Simulation summary

r2SCAN gives Rh4CoNiZn6 (I4/mmm) a volume of 13 Å³ per atom.
N12 predicts that Au9AlSn2 (P4/mmm) has a volume of 18 Å³ per atom.
PET-OMat-S (machine-learned potential) predicts that VAu2 (Cmcm) (-3% uniaxial strain along [100]) (remark: doubtful) has a volume of 17 Å³ per atom. In the lab, unstrained VAu2 (Cmcm) shows a volume of 15.93 Å³/atom (diffraction).
PBEsol gives Fe3Co4Ni5 (Pmm2) a volume of 11 Å³ per atom.
PET-OMAD-S (machine-learned potential) predicts that ordered In0.6Ga0.4As0.2Sb0.8 (R3m) (-0.5% biaxial strain in the (0001) plane) has a volume of 31 Å³ per atom.
r2SCAN predicts that NaBrF (I4/mmm) has a volume of 19 Å³ per atom.
HSE06 predicts that Bi2SbS4 (Imma) (+2% uniaxial strain along [100]) has a volume of 26 Å³ per atom.
r2SCAN predicts that Pt7In3 (C2/m) (at 5 GPa) has a volume of 16 Å³ per atom.
PET-OMat-S+D3(BJ) (machine-learned potential) predicts that ordered In0.125Ga0.875Te0.375Se0.625 (P3m1) (+3% biaxial strain in the (0001) plane) has a volume of 28 Å³ per atom.
PET-OMat-S (machine-learned potential) gives RhCo4 (I4/m) a volume of 12 Å³ per atom.
PBEsol predicts that Si5C3 (P-4m2) (at 1.5 GPa) has a volume of 12 Å³ per atom.
PBEsol predicts that SnGaF5 (C2/c) has a volume of 15 Å³ per atom.
r²SCAN+rVV10 predicts that HfPd2Se6 (C2/m) (-1% biaxial strain in the (010) plane) has a volume of 23 Å³ per atom.
PBEsol gives Zr4Ir2Co (R-3m) (+2% biaxial strain in the (0001) plane) a volume of 19 Å³ per atom.
PBEsol gives CrV3P4 (Pm) (-1% biaxial strain in the (001) plane) a volume of 12 Å³ per atom.
EAM (force field) gives ZrPt7 (Fm-3m) (-3% uniaxial strain along [111]) a volume of 16 Å³ per atom.
LDA predicts that CaSn2Bi2 (R-3m) (-1% biaxial strain in the (10-10) plane) has a volume of 30 Å³ per atom.
r²SCAN+rVV10 predicts that molybdenum(VI) sulfide (Pnma) (-1.2% biaxial strain in the (001) plane) has a volume of 24 Å³ per atom.
vdW-DF2 gives ordered In0.375Ga0.625Sb0.625As0.375 (Pmm2) (+0.5% biaxial strain in the (100) plane) a volume of 33 Å³ per atom.
SCAN+rVV10 gives Au5AgSb (P4/mmm) (-1.5% biaxial strain in the (100) plane) a volume of 19 Å³ per atom.
WC predicts that PbHgSeTe (Pmm2) has a volume of 37 Å³ per atom.
HSE06 gives BaAg2GeSSe3 (Cm) (-0.75% uniaxial strain along [100]) a volume of 26 Å³ per atom.
PBEsol predicts that NaLa2TaO6 (P21/c) (+2.4% biaxial strain in the (100) plane) has a volume of 14 Å³ per atom.
PBEsol gives Sc2Ti6N (Fm-3m) (+1.5% uniaxial strain along [001]) a volume of 16 Å³ per atom.
r2SCAN gives NbWC2 (Pmm2) (+3% uniaxial strain along [100]) a volume of 11 Å³ per atom.
PBEsol predicts that TiAg8 (I4/mmm) has a volume of 17 Å³ per atom.
MACE-MPA-0 (machine-learned potential) gives MgMnF6 (P312) a volume of 12 Å³ per atom.
r2SCAN gives SrTaAsO6 (P312) a volume of 14 Å³ per atom.
rev-vdW-DF2 gives Zr3Te2 (I4/mmm) (-3% biaxial strain in the (001) plane) a volume of 24 Å³ per atom.
PET-OMat-S (machine-learned potential) predicts that PuGe (Pnma) (+0.5% biaxial strain in the (100) plane) (remark: doubtful: it relaxed to a cell whose proportions differ from the given one's by over 8%) has a volume of 23 Å³ per atom.
r2SCAN gives Sr3Zn3SeTeS4 (C2) a volume of 25 Å³ per atom.
r2SCAN predicts that MgAg2GeSe4 (Fmm2) has a volume of 26 Å³ per atom.